At the DFT (PBE) level, the NiAg3(1 1 1) surface (space group Pm-3m, No. 221) (6.9 Å thin film) shows a work function of 4.60 eV.
According to DFT-LDA, a freestanding sheet of orthorhombic tungsten ditelluride (2-layer-thick film) (remark: doubtful: the result may have an error that comes from the set-up or the analysis) has a work function of 4.65 eV. In experiments on WTe2 (Pmn21), the work function is 4.9 eV ((001) face, laser ARPES).
According to DFT (PBE), the ordered Hf0.5Zr0.5Si(0 1 0) surface (space group Pmc2_1, No. 26) (15.7 Å thin film) has a work function of 3.87 eV.
According to DFT (r2SCAN), the Ti3CN2(1 0 0) surface (space group C2/m, No. 12) (13.5 Å thin film) has a work function of 3.50 eV.
At the DFT (PBEsol) level, a (010) film of Sc2In3AlN6 (about 10 Å thick (on the ordered crystal's own axes), with As for the outermost N) shows a work function of 4.87 eV.
At the DFT (PBE) level, the W2Ga5(1 0 0) surface (space group P4/mbm, No. 127) (4.5 Å thin film) shows a work function of 4.32 eV.
According to DFT (PBEsol), the L10 FeNi(1 1 0) surface (space group P4/mmm, No. 123) (7.0 Å thin film) has a work function of 4.76 eV.
According to DFT (PBEsol), a (1 0 0) slab of NiSi (nickel monosilicide) (space group Pmmn, No. 59) (7.4 Å thin film) has a work function of 4.93 eV. In the lab, NiSi (Pnma) shows a work function of 4.84 eV (approximate value).
At the DFT (PBEsol) level, the W2Mo(1 1 0) surface (space group Cmme, No. 67) (6.4 Å thin film) shows a work function of 4.45 eV.
At the DFT (PBE) level, a thin film exposing the (111) face of PtIn2 (thickness ~15 Å, Ga replacing the outermost In atoms) shows a work function of 4.33 eV.
At the DFT (PBE) level, the MoCo2B4(1 0 0) surface (space group Immm, No. 71) (6.0 Å thin film) shows a work function of 5.15 eV.
According to DFT (PBE), the (0001) surface of Cu2Al3 (space group P-3m1) (10.1 Å film) has a work function of 4.25 eV.
At the DFT (PBE) level, the (110) surface of MnNiAl2 (space group P4/mmm) (5.9 Å film) shows a work function of 4.66 eV.
According to hybrid DFT (HSE06), a thin film exposing the (100) face of ordered Zr0.5Ti0.5Si (ca. 8 Å thick, in the ordered crystal's own setting, outermost Ti sites occupied by V) (remark: doubtful: this k-mesh is coarse for a metal) has a work function of 3.92 eV.
According to revPBE, the P_Te defect (next to 1 Hf and 2 Pt) in a sheet of HfPtSe3Te (dopant: P, 16.7%) (remark: doubtful) has a work function of 4.89 eV.
According to DFT (PBE), the θ-tantalum nitride(11-20) surface (8.9 Å thin film) has a work function of 4.44 eV. Experimentally, TaN (phase not stated) has a work function of 4.3 eV (film, approximate, gate metal).
At the MS2 level, a (0 0 1) slab of GeSb (germanium antimonide) (space group Fm-3m, No. 225) (14.3 Å thin film) shows a work function of 4.35 eV.
According to DFT-LDA, the D019 Mg0.25Cd0.75(0001) surface (10.0 Å thin film) has a work function of 4.26 eV.
According to DFT (r2SCAN), the Mg2AgZn(1 1 0) surface (space group Fm-3m, No. 225) (7.0 Å thin film) has a work function of 4.05 eV.
According to vdW-DF2, the orthorhombic cobalt monophosphide(1 0 0) surface (5.0 Å thin film) has a work function of 5.09 eV.
According to DFT (PBEsol), the BiNbTe4(1 1 0) surface (space group Imma, No. 74) (8.5 Å thin film) has a work function of 4.95 eV.
According to DFT (PBEsol), a freestanding sheet of HfSnS2Te2 (space group Pm, No. 6) (2-layer-thick film) (remark: doubtful) has a work function of 5.45 eV.
At the DFT (r2SCAN) level, a (0 0 1) slab of Pt (platinum) (21.8 Å thin film) shows a work function of 5.72 eV. Experiment gives Pt (fcc, Fm-3m) a work function of 5.65 eV (polycrystal).
According to DFT (PBEsol), the WVO4(1 0 0) surface (space group Cmmm, No. 65) (13.2 Å thin film) (remark: not the ground state) has a work function of 4.61 eV.